Computed values

Within r2SCAN, the Li_Si defect in SiO2 (I-42d) (dopant: Li, 12.5%) is found to have a unit-cell edge length a of 4.937 angstrom, a unit-cell parameter c of 7.781 angstrom, an avg. dopant–NN distance (4 neighbors) of 1.866 angstrom and a change in cell volume per atom of 5.981 %. Within r2SCAN, the S_O defect in strontium zirconium aluminum oxide Sr2ZrAlO6 (I4/mmm) (1/18 substitution) is found to have a unit-cell edge length a of 5.600 angstrom, a unit-cell parameter c of 8.349 angstrom, an avg. dopant–NN distance (2 neighbors) of 2.434 angstrom and a change in cell volume per atom of 4.951 %. Within r2SCAN, the Rh_Al defect in purple plague (AuAl2) (1/32 substitution) is found to have a unit-cell edge length a of 6.007 angstrom, an avg. dopant–NN distance (4 neighbors) of 2.738 angstrom and a change in cell volume per atom of -0.150 %. intermetallic WRu4Al3 (I4/mmm) was studied in r2SCAN, where its unit-cell edge length a equals 4.260 angstrom and its unit-cell parameter c equals 12.05 angstrom. Within r2SCAN, the iron titanium silicide Fe4TiSi3 (P4/mmm) is found to have a unit-cell edge length a of 3.924 angstrom and a unit-cell parameter c of 5.552 angstrom. Ga substituting for Fe in Fe3Ge (Pm-3m) (1 in 24) was studied in PBEsol, where its unit-cell edge length a equals 3.587 angstrom, its avg. dopant–NN distance (12 neighbors) equals 2.563 angstrom and its change in cell volume per atom equals 0.174 %. Within r2SCAN, the Cu_Au defect in intermetallic Sr8RhAu2 (C2/m) (1/6 substitution) is found to have a unit-cell edge length a of 13.41 angstrom, a b lattice parameter of 9.647 angstrom, a unit-cell parameter c of 7.355 angstrom, an avg. dopant–NN distance (7 neighbors) of 3.254 angstrom and a change in cell volume per atom of -0.148 %. Experiment gives ZrPdSi (Pnma) a = 6.59, b = 3.89, c = 7.57 Å (quoted from experiment, on the paper's own axes). Within r2SCAN, the zirconium palladium silicide ZrPdSi (Pnma) is found to have a unit-cell edge length a of 6.643 angstrom, a b lattice parameter of 3.890 angstrom and a unit-cell parameter c of 7.620 angstrom.